Calculated properties

With DFT-LDA, we obtain for the tin silicide SnSi2 (I41/amd) (-1.5% (001) biaxial strain) (remark: doubtful: the gap is so narrow that the bands may be crossed or inverted) a computed band-gap energy of 0.04 eV.
Calculations on ordered Sc0.5Al0.5N (R3m) with PBEsol0 yield a computed band-gap energy of 4.59 eV.
When unstrained LaScO3 (Pnma) is measured, the band gap is 6.0 eV (onset of optical conductivity). With HSE06 hybrid DFT, we obtain for orthorhombic LaScO3 (+1.6% (001) biaxial strain) a computed band-gap energy of 5.86 eV.
With DFT-LDA, we obtain for Sr3SSe2 (P-3m1) a computed band-gap energy of 1.96 eV.
Calculations on Be2Cd3Se2Te3 (Imm2) (at p = 2 GPa) with HSE06 hybrid DFT yield a computed band-gap energy of 1.81 eV.
Calculations on the lanthanum yttrium oxide LaYO2 (R-3m) (at p = 4.5 GPa) with LDA (VWN) yield a computed band-gap energy of 0.00 eV.
Calculations on the nickel indium antimonide Ni6InSb (P-6m2) with HSE06 hybrid DFT yield a computed band-gap energy of 0.00 eV.
With mTASK, we obtain for rhombohedral BiAlO3 a computed band-gap energy of 4.29 eV.
Calculations on Be3CdSe4 (P-43m) with GW (G0W0@r²SCAN) yield a computed band-gap energy of 3.93 eV.
Experiment gives SiC (4H, P63mc) a band gap of 3.2 eV (300 K). Calculations on SiC (I212121) with r2SCAN meta-GGA yield a computed band-gap energy of 0.00 eV.
With PBE0, we obtain for Ga2AlPAs2 (Cm) a computed band-gap energy of 2.75 eV.
With HSE06 hybrid DFT, we obtain for CaAl2Te4 (P4/nbm) (+0.5% biaxial strain in the (001) plane) a computed band-gap energy of 1.99 eV.